{"compound": "Bi2Cu2ZrO4Se2", "space_group": "I4/mmm", "method": "r2SCAN + spin-orbit coupling", "r2SCAN band gap with spin-orbit coupling [eV]": 0.34}
{"compound": "C14H11NO4S", "space_group": "P-1", "method": "r2SCAN + spin-orbit coupling", "r2SCAN band gap with spin-orbit coupling [eV]": 2.51}
{"compound": "C18H28Cl4N4O10S2Zn", "space_group": "P-1", "method": "r2SCAN + spin-orbit coupling", "r2SCAN band gap with spin-orbit coupling [eV]": 3.64}
{"compound": "In2SnMoO8", "space_group": "Cmmm", "method": "r2SCAN + spin-orbit coupling", "r2SCAN band gap with spin-orbit coupling [eV]": 1.27}
{"compound": "OsNa2O4", "space_group": "P-62m", "method": "r2SCAN + spin-orbit coupling", "r2SCAN band gap with spin-orbit coupling [eV]": 0.52}
{"compound": "Sr2(Se2O5)(SeO3)", "space_group": "P-1", "method": "r2SCAN + spin-orbit coupling", "r2SCAN band gap with spin-orbit coupling [eV]": 3.96}
{"compound": "ordered Cs1.5Na0.5HgCl4", "space_group": "P-3m1", "method": "r2SCAN + spin-orbit coupling", "r2SCAN band gap with spin-orbit coupling [eV]": 3.28}
{"compound": "ytterbium dibromide", "space_group": "Pnnm", "method": "r2SCAN + spin-orbit coupling", "r2SCAN band gap with spin-orbit coupling [eV]": 0.49}
{"compound": "TiAcRbS4", "space_group": "P21/m", "method": "r2SCAN + spin-orbit coupling", "r2SCAN band gap with spin-orbit coupling [eV]": 2.57}
{"compound": "ScI2Cl", "space_group": "C2/m", "method": "r2SCAN + spin-orbit coupling", "r2SCAN band gap with spin-orbit coupling [eV]": 2.18}
{"compound": "strontium nitride iodide", "space_group": "R-3m", "method": "r2SCAN + spin-orbit coupling", "r2SCAN band gap with spin-orbit coupling [eV]": 2.22}
{"compound": "C17H17N3O", "space_group": "P21", "method": "r2SCAN + spin-orbit coupling", "r2SCAN band gap with spin-orbit coupling [eV]": 3.72}
{"compound": "BiAg3Se3", "space_group": "R3c", "method": "r2SCAN + spin-orbit coupling", "r2SCAN band gap with spin-orbit coupling [eV]": 0.33}
{"compound": "RbTlTe5", "space_group": "Cm", "method": "r2SCAN + spin-orbit coupling", "r2SCAN band gap with spin-orbit coupling [eV]": 0.11}
{"compound": "AlGaInSb3", "space_group": "Imm2", "method": "r2SCAN + spin-orbit coupling", "r2SCAN band gap with spin-orbit coupling [eV]": 0.44}
{"compound": "LiSrBrCl2", "space_group": "P21/m", "method": "r2SCAN + spin-orbit coupling", "r2SCAN band gap with spin-orbit coupling [eV]": 5.78}
{"compound": "monoclinic potassium chlorate(V)", "space_group": "P21/m", "method": "r2SCAN + spin-orbit coupling", "r2SCAN band gap with spin-orbit coupling [eV]": 5.95, "experimental value": "band gap = 8.0 eV (reflection and photoemission yield spectra)"}
{"compound": "C5H5AuClNO", "space_group": "P-1", "method": "r2SCAN + spin-orbit coupling", "r2SCAN band gap with spin-orbit coupling [eV]": 2.10}
{"compound": "TaK3O4", "space_group": "I-42m", "method": "r2SCAN + spin-orbit coupling", "r2SCAN band gap with spin-orbit coupling [eV]": 3.98}
{"compound": "ScAg4F7", "space_group": "C2/m", "method": "r2SCAN + spin-orbit coupling", "r2SCAN band gap with spin-orbit coupling [eV]": 1.22}
{"compound": "CsSn", "space_group": "P-43n", "method": "r2SCAN + spin-orbit coupling", "r2SCAN band gap with spin-orbit coupling [eV]": 1.45}
{"compound": "indium selenide iodide", "space_group": "P3m1", "method": "r2SCAN + spin-orbit coupling", "r2SCAN band gap with spin-orbit coupling [eV]": 1.52}
{"compound": "Bi3SbO7", "space_group": "P-1", "method": "r2SCAN + spin-orbit coupling", "r2SCAN band gap with spin-orbit coupling [eV]": 2.59, "experimental value": "band gap = 2.71 eV (powder, UV-vis diffuse reflectance)"}
{"compound": "BeZnS2", "space_group": "Pmn21", "method": "r2SCAN + spin-orbit coupling", "r2SCAN band gap with spin-orbit coupling [eV]": 3.30}
{"compound": "SrCaZn2F8", "space_group": "I-4", "method": "r2SCAN + spin-orbit coupling", "r2SCAN band gap with spin-orbit coupling [eV]": 5.87}
{"compound": "C14H10O2N2Cl2", "space_group": "P-1", "method": "r2SCAN + spin-orbit coupling", "r2SCAN band gap with spin-orbit coupling [eV]": 3.13}
{"compound": "C15H16Cl2N2Pd", "space_group": "P-1", "method": "r2SCAN + spin-orbit coupling", "r2SCAN band gap with spin-orbit coupling [eV]": 2.10}
{"compound": "RbBe2B3O7", "space_group": "Pmn21", "method": "r2SCAN + spin-orbit coupling", "r2SCAN band gap with spin-orbit coupling [eV]": 5.46}
{"compound": "C24H26Br2Si2", "space_group": "P-1", "method": "r2SCAN + spin-orbit coupling", "r2SCAN band gap with spin-orbit coupling [eV]": 2.32}
{"compound": "CuTlF2", "space_group": "P21/m", "method": "r2SCAN + spin-orbit coupling", "r2SCAN band gap with spin-orbit coupling [eV]": 2.17}
{"compound": "TiHfRbN3", "space_group": "Cmcm", "method": "r2SCAN + spin-orbit coupling", "r2SCAN band gap with spin-orbit coupling [eV]": 1.27}
{"compound": "BiOAt", "space_group": "P4/nmm", "method": "r2SCAN + spin-orbit coupling", "r2SCAN band gap with spin-orbit coupling [eV]": 0.47}